r²SCAN+rVV10 run on Ge6SSe3Te2 (C2/m) finished: volume = 23.0 Å³/atom
PBE0 run on 2H-tin(IV) sulfide finished: computed band gap = 2.82 eV [observed: band gap 2.3 eV (hexagonal)]
r2SCAN meta-GGA run on OsAl2 (Immm) finished: volume = 15.4 Å³/atom
DFT (PBEsol) run on antimony tritelluride, sheet finished: ionization potential = 4.94 eV
PET-MAD-S 1.6 (machine-learned potential) run on GaAl7P8 (R3m) finished: volume = 20.5 Å³/atom
r2SCAN meta-GGA run on Ga3AsSb2 (P3m1), +2% biaxial strain in the (0001) plane finished: lattice constant a = 4.319 Å, lattice constant c = 10.28 Å, density = 5.277 g/cm³, mean distance to the nearest neighbour = 2.577 Å, shortest distance from As to its first shell of neighbours = 2.461 Å, longest distance from As to its first shell of neighbours = 2.595 Å
HSE06 hybrid DFT run on K2HgTiTe4 (I-42m), -4.5% biaxial strain in the (001) plane, other dimensions held finished: computed band gap = 1.92 eV
AM05 run on CoNi5O6 (P-3m1) finished: magnetic moment = 0.08 μB/atom
DFT (PBEsol) run on CrFeCo4Ge2 (R-3m), +1% biaxial strain in the (0001) plane finished: volume = 11.5 Å³/atom
PBE+D3(BJ) run on SbTaCl8 (Cmmm) finished: computed smallest direct gap = 1.185 eV
PBE0@PBE run on InGaAl2Sb4 (Pm) finished: computed band gap = 1.50 eV
rev-vdW-DF2 run on HgZnSe2 (P-4m2) finished: formation energy = -0.39 eV/atom
DFT (PBE) run on HfCo2NiSi4 (Pm) finished: density = 7.237 g/cm³, mean distance to the nearest neighbour = 2.359 Å, lattice constant a = 5.874 Å, lattice constant b = 2.936 Å, lattice constant c = 6.378 Å, β of the conventional cell = 102.8 °
DFT (PBE) run on silicon dioxide (Ima2), -1.6% biaxial strain in the (001) plane finished: computed smallest direct gap = 6.958 eV [observed: unstrained SiO2 (P42/mnm): optical gap 8.75 eV (single crystal, 290 K, optical absorption threshold)]
DFT (PBEsol) run on Ba3P (P6_3/mcm) finished: density of states within about 0.2 eV of the Fermi level = 1.258 states/eV per atom
HSE03 run on ZrTiO4 (Cmmm) finished: computed band gap = 3.30 eV [observed: ZrTiO4 (alloy, Pbcn): band gap 3.65 eV (diffuse reflectance at room temperature)]
DFT-LDA run on Ba4Zr3PbO12 (Im-3m) finished: volume = 14.6 Å³/atom
PET-OMat-S (machine-learned potential) run on Al4PSb3 (Pmm2), -1% biaxial strain in the (001) plane (remark: without LO-TO splitting) finished: highest zone-center phonon = 389 cm-1
PBE+U run on MnBi2Te4, sheet finished: computed band gap = 0.95 eV
DFT (PBEsol) run on AgAl (P2_13) finished: volume = 16.4 Å³/atom [observed: AgAl (R-3m): volume 17.18 Å³/atom (diffraction)]
HSE06@PBE run on scheelite-type NaO4I (I4_1/a), at 12 GPa finished: computed band gap = 3.77 eV
DFT (PBEsol) run on CoFe (Pmm2), -3% biaxial strain in the (001) plane, other dimensions held finished: spin polarisation near the Fermi level = -51.96 %, largest spin moment on one atom = 2.515 μB, mean in-plane stress, positive in tension = -18.84 GPa [observed: unstrained CoFe (Pm-3m): ordered moment 2.9 μB (for Fe, ordered alloy, neutron diffraction and magnetometer)]
PBE+D3 run on AgLiCl2 (R-3m), +1% uniaxial strain along [0001] finished: computed band gap = 2.64 eV
PET-MAD-S 1.6 (machine-learned potential) run on AgAl4 (P-6m2), -2% biaxial strain in the (11-20) plane finished: volume = 16.0 Å³/atom
DFT (PBEsol) run on Zn4ReGa (F-43m) finished: density of states within about 0.2 eV of the Fermi level = 0.628 states/eV per atom
DFT-LDA run on Fe4SnGe7 (Amm2), +2% biaxial strain in the (100) plane, other dimensions held finished: density of states within about 0.4 eV of the Fermi level = 0.556 states/eV per atom, spin polarisation near the Fermi level = -22.87 %, largest spin moment on one atom = 1.619 μB
DFT (PBEsol) run on La2FeO4 (I4/mmm) finished: volume = 13.1 Å³/atom
DFT (PBEsol) run on LaYPt4Si4 (Cmmm), +0.5% uniaxial strain along [100] finished: density of states within about 0.2 eV of the Fermi level = 0.355 states/eV per atom, energy relative to the unstrained cell = 0.038 meV/atom, uniaxial stress, positive in tension = 0.340 GPa
AM05 run on AuNiSn2 (P-6m2), -3.6% biaxial strain in the (0001) plane finished: volume = 18.9 Å³/atom
DFT (PBE) run on aluminium sulphide (R-3c), -3% biaxial strain in the (0001) plane finished: strain normal to the (0001) plane = 1.778 %
PW91 run on ZrTaGe2 (Pmm2) finished: volume = 18.3 Å³/atom
DFT (PBEsol) run on PbZnH4 (P4/mmm) (remark: doubtful: it relaxed to a cell whose proportions differ from the given one's by over 8%) finished: volume = 10.7 Å³/atom